[PBE+D3(BJ)] β-V2O5 (P21/m): length of lattice vector a = 6.308 Å, cell length b = 3.559 Å, unit-cell edge length c = 7.226 Å; vs lab value: a = 7.114 Å (beta, monoclinic high-pressure polymorph, powder, crystal structure data from earlier work, on the paper's own axes)
[DFT-PBE] Ta6C5Si, slab model of the (100) surface, ≈10-Å-thick layer, film plane {110} in the underlying cubic frame: length of lattice vector a = 4.611 Å, cell length b = 6.516 Å, mean nearest-neighbour distance = 2.171 Å, distance between the outermost atomic planes = 7.934 Å
[DFT-PBE] Pd2Pt4Ge3 (#38): length of lattice vector a = 3.659 Å, cell length b = 11.51 Å, unit-cell edge length c = 6.709 Å, ρ = 14.23 g/cm3, mean nearest-neighbour distance = 2.529 Å, min. internuclear distance = 2.464 Å
[DFT-PBE] ZnTeO4 (#62): length of lattice vector a = 9.749 Å, cell length b = 6.797 Å, unit-cell edge length c = 5.103 Å, ρ = 5.048 g/cm3, mean nearest-neighbour distance = 1.884 Å, min. internuclear distance = 1.848 Å